First-principles data

## TiAlPbLaO<sub>6</sub> (P4<sub>2</sub>/mmc), -3% (001) biaxial strain
mBJ results
remark: doubtful: the result may have an error that comes from the set-up or the analysis
electron effective mass m*: 2.32 m_e

## SnPbSTe (Pmm2), -3% (001) biaxial strain
PBE results
remark: doubtful
energy difference ΔE with respect to the unstrained lattice: 14.35 meV atom⁻¹

## TiSrLiH<sub>6</sub> (F-43m), -2% [111] uniaxial strain
PET-OMat-S+D3(BJ) (machine-learned potential) results
mean atomic volume: 12 A^3/atom

## Y2Se3 (R-3m)
LDA results
remark: without LO-TO splitting
highest Γ-point phonon frequency: 229 cm⁻¹

## TiZrSr<sub>2</sub>O<sub>6</sub> (P4/mmm), ordered, space group P4/mmm, 33% unlike pairs
PBEsol results
mean atomic volume: 13 A^3/atom

## Ru<sub>2</sub>Mo<sub>2</sub>CN<sub>3</sub> (P3m1), pressurized to 12 GPa
r²SCAN results
a-axis lattice constant: 2.861 Å
c-axis length: 11.21 Å
crystallographic density D<sub>x</sub>: 9.360 g/cm3
average nearest-neighbor distance: 2.041 Å
minimum first-shell coordination distance d<sub>min</sub> of C: 2.036 Å
longest C–X distance (X = first-shell neighbor): 2.240 Å

## CdSn<sub>7</sub>O<sub>8</sub> (Cm)
rev-vdW-DF2 results
remark: doubtful: the gap is so narrow that the bands may be crossed or inverted
theoretical E<sub>g</sub> (direct): 0.243 eV

## Al<sub>2</sub>GaInN<sub>4</sub> (P3m1), +1% [0001] uniaxial strain
PBE0@PBE results
theoretical bandgap energy: 2.9 eV

## AsAlN<sub>2</sub> (P3m1), fixed InAlN<sub>2</sub> cell
PET-OMat-S (machine-learned potential) results
elastic tensor component C<sub>11</sub>: 92.56 GPa
elastic tensor component C<sub>12</sub>: 73.15 GPa
elastic tensor component C<sub>13</sub>: 27.84 GPa
elastic tensor component C<sub>33</sub>: 92.99 GPa
elastic tensor component C<sub>44</sub>: -17.95 GPa

## Ba2ZrTiO6 (Pmm2), -1.6% uniaxial strain along [100]
rigid-ion Morse (force field) results
remark: doubtful
mean atomic volume: 14 A^3/atom

## 6H-ZnSe (P63mc)
PBE results
harmonic average of the effective mass of holes over crystal directions: 0.231 m_e
measured: ZnSe (zincblende, F-43m): hole mass = 0.6 m_e (300 K)

## GeSc<sub>2</sub>Se<sub>2</sub>Te<sub>2</sub>, sheet
RPBE results
remark: doubtful: it includes the strain energy of another functional's geometry
E<sub>f</sub>: -1.0 eV atom⁻¹

## B2 AuTi (Pm-3m)
EAM (force field) results
Voigt–Reuss–Hill shear modulus: 19.29 GPa
isotropic Young's modulus in the Voigt–Reuss–Hill (VRH) scheme: 55.19 GPa
elastic tensor component C<sub>11</sub>: 133.6 GPa
elastic tensor component C<sub>12</sub>: 131.1 GPa
elastic tensor component C<sub>44</sub>: 58.52 GPa
Hill-averaged Poisson ratio: 0.430

## wurtzite GaAs, -0.75% [11-20] uniaxial strain
PET-MAD-S 1.6 (machine-learned potential) results
remark: without LO-TO splitting
highest Γ-point phonon frequency: 262 cm⁻¹
measured: GaAs (P63mc): highest zone-centre phonon = 267 cm⁻¹ (nanostructure, Raman scattering at room temperature)

## VScCl<sub>6</sub> (P-31m)
PBE+D3(BJ) results
net magnetization: 0.2 μB per atom

## Al<sub>6</sub>GaInN<sub>8</sub> (C2/m)
PBE results
electron effective mass m*: 0.36 m_e